[PBE+D3(BJ)] SnGeSiN₄ [P2₁/m, no. 11] (remark: doubtful: it includes the strain energy of another functional's geometry): formation energy = -0.29 eV per atom
[DFT-PBEsol] Sc₃AlN [Pm3̄m, no. 221], substitutional Fe impurity at the Al site (Fe_Al), 1/7 substitution: substitution energy = 2.32 eV
[DFT-PBE] SnGeSe₂ (112̄0) surface [R3m, no. 160], 4.1 Å thick film: electron affinity = 3.75 eV
[DFT-PBE] Ga₃AlAs₃Sb [P3m1, no. 156] (remark: without LO-TO splitting): highest zone-center phonon = 325 cm⁻¹
[r²SCAN0] ScInAl2N4 [P3m1], neutral Sc vacancy, 32-atom cell: computed gap between filled and empty levels = 2.191 eV, net spin moment of the cell = 1 μB, largest spin moment on one atom = 0.597 μB
[DFT-PBEsol] Sc₄AlN₅ [C2/m, no. 12] (remark: without LO-TO splitting): highest zone-center phonon = 652 cm⁻¹
[HSEsol] WMoSe4 [Pmma], sheet, 3 layers: computed smallest direct gap = 1.773 eV; vs experimental value: bulk WMoSe4 (alloy, P63/mmc): smallest direct gap 1.56 eV (optical absorption at room temperature)
[PET-OMat-S+D3(BJ) (machine-learned potential)] Ti₂N₂ClBr [R3m, no. 160] (remark: without LO-TO splitting): highest zone-center phonon = 605 cm⁻¹
[GFN1-xTB (tight binding)] Si3CGe2 [I-4m2], neutral C-on-Si antisite (next to 4 Ge), 30-atom cell: density of states within about 0.4 eV of the Fermi level = 0.082 states/eV per atom
[DFT-PBEsol] SrPd₂Ge₂ (1 0 0) surface [I4/mmm, no. 139], 8.7 Å thick film: surface energy = 1.04 J/m²
[PBE+D3(BJ)] 3R-gallium selenide, (0001) biaxial strain, ε∥ = +2%: lattice constant a = 3.855 Å, lattice constant c = 23.44 Å; vs experimental value: unstrained GaSe (γ, R3m): a = 3.755, c = 23.92 Å
[DFT-PBEsol] In2GaAs3 [P3m1]: lattice constant a = 4.205 Å, lattice constant c = 10.33 Å, density = 5.503 g/cm³, mean distance to the nearest neighbour = 2.542 Å, shortest distance between two atoms = 2.450 Å
[DFT-PBE] Cs2PbSnBrCl5 [P4/mmm]: formation energy = -1.52 eV per atom
[DFT-PBEsol] ZnAl₂ (101̄0) surface [P3̄m1, no. 164], 12.1 Å thick film: mean distance to the nearest neighbour = 2.703 Å, distance between the film's outermost nuclei = 11.47 Å, shortest distance between two atoms = 2.662 Å
[PET-OMat-S (machine-learned potential)] In₃Ga₃Al₂P₈ [C2, no. 5]: bulk modulus = 71 GPa
[WC] D022 VPd₃ (1 0 0) surface [I4/mmm, no. 139], 3.8 Å thick film: density of states within about 0.2 eV of the Fermi level = 1.191 states/eV per atom, spin polarisation near the Fermi level = 38.92 %, largest spin moment on one atom = 1.650 μB